Formula  Space group  Theory  Volume [Å³ per atom]  lab value
Y(OH)Se·H2O  Pmm2  r2SCAN+rVV10  11.7  -
rhombohedral K2SrCr2O8  R-3m, #166  DFT-r2SCAN  14.9  -
orthorhombic YTeCl  Pmmn, #59  r2SCAN+rVV10  32.9  -
trigonal CuSiS  P-3m1, #164  DFT-r2SCAN  17.8  -
orthorhombic NaLiBa2P2  Ibam, #72  HSEsol  25.8  -
monoclinic Cr2WSbO8  P2, #3  DFT-r2SCAN  10.6  -
hexagonal La2CeAu3Te3  P-62m, #189  DFT-PBE  28.9  -
tetragonal Li4OsO5  I4/m, #87  DFT-r2SCAN  8.6  -
orthorhombic UAlB4  Cmmm, #65  DFT-r2SCAN  10.2  -
trigonal Li4Cu7S7  P3m1, #156  DFT-r2SCAN  15.2  -
RbInTe2  I4/mcm  HSEsol  35.5  -
Heusler YAu2In  Fm-3m  DFT-r2SCAN  21.0  volume = 20.47 Å³/atom (diffraction)